Compound & Symmetry & Case & Functional & Remark & Result & lab value \\
\hline
SnW2O8 & P-3m1 & - & N12 & doubtful & electron effective mass m* 2.57 m₀ & - \\
NbMg₂N₃ & C2/c, monoclinic & lattice fixed to that of Mg₂SbN₃ & HSE06 & - & calculated lowest direct band-gap energy E_dir 3.031 eV & - \\
MnVRh10 & Imm2 & - & r²SCAN & not the ground state & DOS within ~0.4 eV of EF 1.146 states/eV per atom; spin polarisation of the electronic states near the Fermi level 7.27 %; largest local spin magnetic moment μ_spin 3.612 μ_B & - \\
Al₅N₃O₃ & Pmm2, orthorhombic & - & SevenNet-l3i5 (machine-learned potential) & - & wavenumber of the lowest-lying optical phonon at the Brillouin zone centre (negative if imaginary) 112.3 cm⁻¹ & - \\
aluminum trihydride & R-3c, rhombohedral & at 20 gigapascals & PBEsol & - & volume strain εV -23.97 % & - \\
Si₂SSe₃ & C2/m, monoclinic & C2/m ordered phase, 0% dissimilar pairs & rVV10 & - & calculated band gap 1.44 eV & - \\
ZnMoF6 & R-3 & - & HSE06 & - & magnetic moment 0.25 Bohr magnetons per atom & - \\
Al₆Mn₂LuLa & Fm-3m, cubic & - & HSE06 & - & DOS within ~0.2 eV of EF 0.209 states/eV per atom & - \\
NiCo₃ & I4/mmm, tetragonal & - & PBEsol+DMFT & - & largest long-lived d-shell local moment in the paramagnetic state 0.863 μ_B; largest unscreened (instantaneous) d-shell local moment 1.629 μ_B; quasiparticle mass renormalization 2.341 & - \\
Al₄CoRu₃La₂ & P-4m2, tetragonal & - & PET-OMat-S (machine-learned potential) & without LO-TO splitting & ω_max(Γ) 372 cm⁻¹ & - \\
cadmium aluminum oxide & P2₁/m, monoclinic & +2% (001) biaxial strain & DD-r2SCANH & - & calculated band gap 5.40 eV & - \\
Pd₃Ni₃Co₂ & P2/m, monoclinic & ε_[010] = -1%, uniaxial & PBEsol+DMFT & - & calculated band gap 0.00 eV & - \\
AuV & P4/mmm, tetragonal & - & LDA & not the ground state; doubtful; without LO-TO splitting & ω_max(Γ) 240 cm⁻¹ & - \\
Sc2YAlO6 & R-3 & - & PBEsol & - & electron effective mass m* 1.74 m₀ & - \\
SnCrSrBaO₆ & F-43m, cubic & - & PBEsol & - & DOS within ~0.2 eV of EF 0.486 states/eV per atom; spin polarisation of the electronic states near the Fermi level 100 %; largest local spin magnetic moment μ_spin 1.904 μ_B & - \\
elemental silicon & C2/m, monoclinic & +3.6% (010) biaxial strain & HSE06 & - & average volume per atom 22.1 Å3/atom & unstrained Si (Fd-3m): volume 20.02 Å³/atom (diffraction) \\
Cu₂Mg₂Ca₃As₄ & P-3m1, trigonal & - & PBEsol & - & average volume per atom 20.9 Å3/atom & - \\
PbGeSeO₆ & P312, trigonal & under uniaxial strain of +1.5% in the [0001] direction, other dimensions fixed & PBEsol & - & energy difference ΔE with respect to the unstrained lattice 1.264 meV/atom; applied uniaxial stress (σ > 0 for tension) 2.091 GPa & - \\
Cu₃AsS₃Se & Cm, monoclinic & -0.75% (010) biaxial strain & PBEsol & - & average volume per atom 18.6 Å3/atom & - \\
C₂₀H₁₄N₂O₈ & P-1, triclinic & at 2 gigapascals & r2SCAN+D3(BJ) & - & lattice constant a 3.483 Å; unit-cell parameter b 9.867 Å; lattice parameter c 11.80 Å; density ρ 1.803 g/cm³; nearest-neighbor distance averaged over all atoms 1.140 Å; longest O–neighbour distance in the first coordination sphere 1.247 Å & C20H14N2O8 (P-1): a = 10.261, b = 12.294, c = 3.775 Å (single crystal, 296 K, single-crystal diffraction, on the paper's own axes) \\
C₆H₆BIO₂ & P-1, triclinic & at 1 gigapascals & r²SCAN & - & reciprocal of the direction-averaged inverse hole effective mass 2.986 m₀ & - \\
Ge4Se3Te & - & sheet & GW (G₀W₀@r2SCAN) & - & calculated lowest direct band-gap energy E_dir 1.360 eV & - \\
VHf₂TiO₈ & C222, orthorhombic & +2% (100) biaxial strain & PBEsol+DMFT & - & largest long-lived d-shell local moment in the paramagnetic state 0.986 μ_B; largest unscreened (instantaneous) d-shell local moment 1.537 μ_B & - \\
ZrNbV2Ge2 & P4mm & - & HSE06 & doubtful: it includes the strain energy of another functional's geometry & formation energy from the elements -0.72 eV atom⁻¹ & - \\
Hg3Zn3Se4Te2 & P3m1 & -1.5% uniaxial strain along [0001] & r²SCAN & doubtful: the gap is so narrow that the bands may be crossed or inverted & calculated lowest direct band-gap energy E_dir 0.099 eV & - \\
Eu₂O₂Se & P-3m1, trigonal & ε_[11-20] = +3%, uniaxial & PBEsol & - & DOS within ~0.2 eV of EF 1.932 states/eV per atom; spin polarisation of the electronic states near the Fermi level 98.62 %; largest local spin magnetic moment μ_spin 6.115 μ_B; energy difference ΔE with respect to the unstrained lattice 4.906 meV/atom; applied uniaxial stress (σ > 0 for tension) 2.961 GPa & - \\
Mg₅Hg₂S₄Se₃ & R3m, rhombohedral & - & PBEsol & - & calculated lowest direct band-gap energy E_dir 0.332 eV & - \\
W₂Ta & Fd-3m, cubic & - & r²SCAN & - & density ρ 17.52 g/cm³; nearest-neighbor distance averaged over all atoms 2.791 Å; lattice constant a 7.465 Å; average distance from the W site to its 6 nearest neighbors 2.639 Å & - \\
La4GeZrO10 & Amm2 & - & rSCAN & doubtful: it includes the strain energy of another functional's geometry & formation energy from the elements -3.32 eV atom⁻¹ & - \\
MnGeO3 & R32 & - & PBEsol & not the ground state & bulk modulus K 189 GPa & - \\
PdAu₅Ag₄ & P2/m, monoclinic & - & PET-OMat-S (machine-learned potential) & - & average volume per atom 17.5 Å3/atom & - \\
AgCaTeBr & R-3m, rhombohedral & lattice fixed to that of CaAgTeI & HSE06+D3 & - & nearest-neighbor distance averaged over all atoms 2.919 Å; average distance from the Br site to its 3 nearest neighbors 2.981 Å & - \\